First-principles data

Formula & Space group & Theory & Remark & Calculated energy gap [eV] & lab value \\
\hline
alpha-bismuth(I) bromide & C2/m & HSE06 & - & 1.0 & band gap = 0.26 eV (4.2 K, scanning tunnelling spectroscopy away from step edges) \\
C13H15ClN2O4 & P-1 & r²SCAN+rVV10 & - & 1.8 & - \\
As2 K1 O8 Pu1 & C2/m & HSE06 & - & 2.3 & - \\
Mn3Rh4Si & I4/mmm & r2SCAN & - & 0.0 & - \\
Na14Mg2O9 & P-3 & HSE06 & - & 3.5 & - \\
Fe1 N3 Np1 Rb1 & P$\bar{1}$ & HSE06 & - & 1.7 & - \\
C$_{16}$H$_{18}$Cl$_2$N$_4$ & P$\bar{1}$ & HSE06 & - & 4.2 & - \\
LiIn3F6 & Fm-3m & HSE06 & - & 3.7 & - \\
Li6Nd(BO3)3 & P21/c & HSE06 & 4f levels left out & 6.3 & - \\
Br4 Li1 Pb1 Rb1 & P2$_1$/m & HSE06 & - & 4.3 & - \\
Al1 Cr1 Se3 & P2$_1$/m & HSE06 & - & 1.8 & - \\
Cl1 I1 O1 Pa1 & R3m & HSE06 & - & 1.9 & - \\